First-principles data

| Crystal | Symmetry | Theory | Result | experimental value |
|---|---|---|---|---|
| Sr2IrO4 | I4/mmm, no. 139 | r²SCAN | shear modulus 68.2 GPa; Young's modulus 177 GPa; Poisson's ratio (μ) 0.30; crystal density 7.40 g/cm3; K 148 GPa; A_U 0.41 | Sr2IrO4 (I41/acd): bulk modulus 162 GPa (20 K, synchrotron powder XRD in a diamond anvil cell with helium) |
| NbB3 | C2/c | r²SCAN | minimum B–B interatomic distance 1.75 Å; first-neighbor distance r(Nb–B) 2.43 Å | - |
| Ir2CuSn4 | R-3m, no. 166 | r²SCAN | copper electric field gradient (V_zz) -7.75 ×10²¹ V/m²; EFG asymmetry parameter η at the Cu site 0.00; Cu quadrupolar coupling constant C_Q (absolute value) 41.2 MHz; highest nuclear quadrupole resonance frequency of copper 20.6 MHz | - |
| K3PbPu3Se8 | R-3m, no. 166 | r²SCAN+rVV10 | spin polarization of the current 100 % | - |
| Li2UGeSe4 | P2/m, no. 10 | r²SCAN | hole effective mass along b 0.54 m₀; hole mass along the a-axis 46 m₀ | - |
| CrSn2Se4 | Pbam | r²SCAN | N_3d(E_F) of Cr in states/(eV·Cr atom) 0.30; N_5s(E_F) of Sn in states/(eV·Sn atom) 0.23; N_5p(E_F) of Sn in states/(eV·Sn atom) 0.18; N_4p(E_F) of Se in states/(eV·Se atom) 0.37 | - |
| Ca(H2PO2)2 | C2/c, no. 15 | r²SCAN+rVV10 | bandgap pressure coefficient α_P -210 meV/GPa; computed volumetric deformation potential of the energy gap 4.14 eV; computed change in the smallest direct energy gap per unit volumetric strain 4.30 eV; K 19.7 GPa | - |
| CaPdNpO6 | P-31c | r²SCAN | μ_0M 0.094 T | - |